* SrRh2B2N (I4/mmm): DFT (PBEsol) density of electronic states g(E) within roughly 0.4 eV on either side of the Fermi level 0.293 states/eV per atom
* Sc2Rh5CuB2 (P4/mbm), Ni substituting for Cu, 1 in 4: HSE12s density of electronic states g(E) within roughly 0.4 eV on either side of the Fermi level 0.346 states/eV per atom
* NbFe2Pd9 (P4/mmm), neutral B interstitial, 48-atom cell: r2SCAN meta-GGA (remark: not the ground state) density of electronic states g(E) within roughly 0.4 eV on either side of the Fermi level 0.591 states/eV per atom, spin polarisation near the Fermi level -44.15 %, M_tot per cell 35.16 μB, largest atomic spin magnetic moment 3.567 μB
* V3MnO8 (C2), neutral vanadium vacancy defect (site 2 of 2), 24-atom host supercell: HSE06 hybrid DFT (remark: not the ground state) density of electronic states g(E) within roughly 0.4 eV on either side of the Fermi level 0.062 states/eV per atom, spin polarisation near the Fermi level 76.79 %, M_tot per cell 7 μB, largest atomic spin magnetic moment 2.475 μB
* FeCo3B4 (Pm), copper substitutional on cobalt (site 3 of 3), x_Cu = 16.7%: MS-B86bl density of electronic states g(E) within roughly 0.4 eV on either side of the Fermi level 0.361 states/eV per atom, spin polarisation near the Fermi level -8.40 %, M_tot per cell 1.532 μB, largest atomic spin magnetic moment 1.074 μB
* MgAg2Sn (P4/mmm), In substituting for Sn, 1 in 8: HSE06 hybrid DFT density of electronic states g(E) within roughly 0.4 eV on either side of the Fermi level 0.250 states/eV per atom
* CsScUSe5 (Cmcm), neutral selenium vacancy defect (5-fold site), 32-atom host supercell: PBEsol+SOC density of electronic states g(E) within roughly 0.4 eV on either side of the Fermi level 0.755 states/eV per atom, M_tot per cell 6.677 μB, largest atomic spin magnetic moment 1.668 μB, maximum absolute m_orb over all atomic sites 2.857 μB
* Nb2TiSiC4 (P3m1): MN15-L density of electronic states g(E) within roughly 0.4 eV on either side of the Fermi level 0.425 states/eV per atom
* A15 trimolybdenum silicide (Pm-3n), palladium substitutional on silicon, 1/8 substitution: HSE06 hybrid DFT density of electronic states g(E) within roughly 0.4 eV on either side of the Fermi level 0.382 states/eV per atom
* CaScAu4Al2 (R-3m): DFT-LDA density of electronic states g(E) within roughly 0.4 eV on either side of the Fermi level 0.400 states/eV per atom
* FeIr4Al3 (P4/mmm), neutral iron vacancy defect, 32-atom host supercell: vdW-DF-cx density of electronic states g(E) within roughly 0.4 eV on either side of the Fermi level 0.319 states/eV per atom, spin polarisation near the Fermi level -18.18 %, M_tot per cell 12.54 μB, largest atomic spin magnetic moment 3.125 μB
* YbCu4Cd (F-43m), neutral cadmium-on-ytterbium antisite defect, 24-atom host supercell: HSE06 hybrid DFT (remark: doubtful) density of electronic states g(E) within roughly 0.4 eV on either side of the Fermi level 0.353 states/eV per atom
* PtAg3 (Pm-3m): vdW-DF3-opt1 density of electronic states g(E) within roughly 0.4 eV on either side of the Fermi level 0.344 states/eV per atom
* MgMoF6 (R-3), neutral magnesium-on-molybdenum antisite defect, 32-atom host supercell: BLYP density of electronic states g(E) within roughly 0.4 eV on either side of the Fermi level 0.330 states/eV per atom, spin polarisation near the Fermi level 94.87 %, M_tot per cell 4 μB, largest atomic spin magnetic moment 1.042 μB
* NbMo5PtAg (Pmm2), In substituting for Ag, 1 in 4: DFT (PBEsol) density of electronic states g(E) within roughly 0.4 eV on either side of the Fermi level 0.966 states/eV per atom
* Nb5MoN6 (P-31m): HSE06 hybrid DFT density of electronic states g(E) within roughly 0.4 eV on either side of the Fermi level 0.279 states/eV per atom, enthalpy of mixing ΔH_mix from the P63/mmc end members MoN and NbN -11.90 meV per atom
* TaWS2Te2 (P-6m2), Nb substituting for Ta, 11.1% Nb: r2SCAN+D3(BJ) (remark: doubtful: the cells may differ in a second way, such as a distortion that only some of them made, so their differences needn't come from the stated change) density of electronic states g(E) within roughly 0.4 eV on either side of the Fermi level 0.579 states/eV per atom
* ZrRh6Ge4 (P-6m2): r2SCAN meta-GGA density of electronic states g(E) within roughly 0.4 eV on either side of the Fermi level 0.446 states/eV per atom
* Mg3Y3IrPt2 (P31m), neutral N interstitial, 27-atom cell: DFT-LDA density of electronic states g(E) within roughly 0.4 eV on either side of the Fermi level 0.571 states/eV per atom
* Sc3Pt2Au (P4/mmm), neutral platinum-on-gold antisite defect, 24-atom host supercell: TM density of electronic states g(E) within roughly 0.4 eV on either side of the Fermi level 0.640 states/eV per atom
* W3MoCrN5 (P3m1), tantalum substitutional on tungsten (site 2 of 3), 1/12 substitution: HSE06 hybrid DFT (remark: doubtful: the cell isn't fully relaxed) density of electronic states g(E) within roughly 0.4 eV on either side of the Fermi level 0.426 states/eV per atom
* YWC2 (Pnma): WC density of electronic states g(E) within roughly 0.4 eV on either side of the Fermi level 0.328 states/eV per atom
* L10 CoPt (P4/mmm): DFT (PBEsol) density of electronic states g(E) within roughly 0.4 eV on either side of the Fermi level 1.168 states/eV per atom, spin polarisation near the Fermi level -54.13 %, largest atomic spin magnetic moment 1.883 μB [experiment: ordered moment = 1.7 μB (for Co, on a powder)]
* HfGa2-type TiAl2, tantalum substitutional on titanium, 1/8 substitution: HISS density of electronic states g(E) within roughly 0.4 eV on either side of the Fermi level 0.328 states/eV per atom
* Y6As5S (C2/m), gadolinium substitutional on yttrium (site 2 of 2), 1/18 substitution: HSE06 hybrid DFT density of electronic states g(E) within roughly 0.4 eV on either side of the Fermi level 0.142 states/eV per atom, spin polarisation near the Fermi level 0.95 %, M_tot per cell 7.063 μB, largest atomic spin magnetic moment 7.063 μB
* Nb3Te2 (I4/mmm), neutral Nb-on-Te antisite, 25-atom cell: r2SCAN+D3(BJ) density of electronic states g(E) within roughly 0.4 eV on either side of the Fermi level 0.608 states/eV per atom
* PdSe2 (Pa-3), Bi substituting for Pd, 1 in 8: rVV10+SOC density of electronic states g(E) within roughly 0.4 eV on either side of the Fermi level 0.564 states/eV per atom
* Ca2Pt2Pd2P3 (I-4m2), neutral palladium-on-phosphorus antisite defect (4-fold site), 36-atom host supercell: r2SCAN meta-GGA density of electronic states g(E) within roughly 0.4 eV on either side of the Fermi level 0.362 states/eV per atom
* ZrTiTe4 (P2/m), Li substituting for Ti, 1 in 4: HSE06 hybrid DFT density of electronic states g(E) within roughly 0.4 eV on either side of the Fermi level 0.317 states/eV per atom
* Y2PoTe (P4/mmm): HSE06 hybrid DFT density of electronic states g(E) within roughly 0.4 eV on either side of the Fermi level 0.623 states/eV per atom, enthalpy of mixing ΔH_mix from the Fm-3m end members YPo and YTe 10.37 meV per atom
* Sr3Pd8Au (C2/m), neutral Pd-on-Sr antisite (16-fold site), 36-atom cell: HSE06 hybrid DFT density of electronic states g(E) within roughly 0.4 eV on either side of the Fermi level 0.512 states/eV per atom
* Nb2Ru3Al (P4/mmm), neutral niobium-on-ruthenium antisite defect (8-fold site), 24-atom host supercell: r2SCAN+D3(BJ)-ATM+SOC density of electronic states g(E) within roughly 0.4 eV on either side of the Fermi level 0.450 states/eV per atom